- B2 YRh (Pm-3m), at 2 GPa: PBE (remark: doubtful) N(E) within ~0.2 eV of EF 0.536 states/eV per atom, average electron speed at the Fermi level 4.874 10⁵ m/s
- Pb2SnHf3O9 (P4/mmm): MACE-MPA-0 (machine-learned potential) average volume per atom 14.3 Å³ per atom
- CuAlCl₄ (P2/m, #10), -1.2% uniaxial strain along [100]: HSE06 theoretical Eg 3.58 eV; vs experimental value: unstrained CuAlCl4 (P-42c): optical gap 4.3 eV (powder, diffuse reflectance edge)
- MnSiCO (Cm, #8), +0.75% biaxial strain in the (001) plane: MACE-MPA-0 (machine-learned potential) E(ε) − E(0) 1.087 meV/atom, direction-averaged in-plane stress σip (positive for tension) 1.927 GPa
- MgS (P6₃mc, #186), -0.5% uniaxial strain along [1-100]: PBEsol+D3 average volume per atom 22.5 Å³ per atom; vs experimental value: unstrained MgS (Fm-3m): volume 17.61 Å³/atom (diffraction)
- KBiTe₂ (R-3m, #166), -0.8% biaxial strain in the (0001) plane: WC (remark: doubtful) directionally averaged hole effective mass (harmonic mean) 1.168 m0
- delafossite AgTaN₂ (R-3m, #166), +0.5% biaxial strain in the (11-20) plane: PBE average volume per atom 13.8 Å³ per atom
- Fe₂Mn₂Ni (I4mm, #107): vdW-DF-cx (remark: not the ground state) N(E) within ~0.2 eV of EF 1.546 states/eV per atom, spin polarization ratio near the Fermi energy -19.26 %, largest single-site spin moment (m_max) 2.511 Bohr magnetons
- TiRu₂Al (Fm-3m, #225), on the lattice of TiNi2Al: PBE elastic tensor component C44 126.8 GPa, polycrystalline Poisson's ratio ν (Hill average) 0.325, speed of sound (longitudinal, polycrystalline) 7.285 km/s, transverse acoustic velocity vT in polycrystalline form 3.712 km/s, Debye temperature from elastic wave velocities 529.0 K
- InAl₃N₄ (P3m1, #156), at 10 GPa: GLLB-SC electron band mass 0.36 m0
- Bi2Al4O9 (Pbam), -1% biaxial strain in the (001) plane: PBEsol directionally averaged hole effective mass (harmonic mean) 1.880 m0, E(ε) − E(0) 2.089 meV/atom, direction-averaged in-plane stress σip (positive for tension) -2.482 GPa
- tetragonal Ruddlesden-Popper Sr₃Hf₂O₇, at 7.5 GPa: PBE average volume per atom 14.2 Å³ per atom
- ZrRuN2 (P-3m1): r2SCAN average volume per atom 11.2 Å³ per atom
- Ruddlesden-Popper Ba₂PbO₄: MACE-MPA-0 (machine-learned potential) formation energy per atom -2.12 eV atom⁻¹
- MgLaInO₄ (I4mm, #107), on the lattice of MgLaYO4: r2SCAN electron band mass 0.31 m0
- CdMg2ZnO4 (Amm2), +2.4% biaxial strain in the (001) plane: PBEsol average volume per atom 13.8 Å³ per atom